First-principles data

[PET-MAD-S 1.6 (machine-learned potential)] 4H-ZnS: volume = 20 Å3/atom [lab value: volume = 19.81 Å³/atom (4-layer polytype, diffraction)]
[optB88-vdW] ordered AlP0.5Sb0.5 (R3m, no. 160): volume = 25 Å3/atom
[HSE06] BaSrI2Cl2 (R3m, no. 160): volume = 39 Å3/atom
[HSEsol] BaSbAs (Amm2, no. 38), 4.5 GPa: volume = 28 Å3/atom
[PET-MAD-S 1.6 (machine-learned potential)] cubic CaSnO3: volume = 13 Å3/atom [lab value: volume = 10.97 Å³/atom (diffraction)]
[HSE06] IrO2 (P42/mnm), +1% uniaxial strain along [100]: volume = 10 Å3/atom [lab value: unstrained IrO2 (P42/mnm): volume = 10.68 Å³/atom (diffraction)]
[HSE12s] Cu2TlAlS4 (I-42m): volume = 20 Å3/atom
[r²SCAN] Ge4P5N3 (R3, no. 146): volume = 14 Å3/atom
[r²SCAN] NbW2C2 (R-3m): volume = 12 Å3/atom
[r²SCAN] MgY2O4 (Cmce, no. 64): volume = 12 Å3/atom
[r2SCAN+D3(BJ)] LuHBrI (P63mc, no. 186): volume = 23 Å3/atom
[MACE-MPA-0 (machine-learned potential)] Cs4Cu4Te3Se (Cm): volume = 42 Å3/atom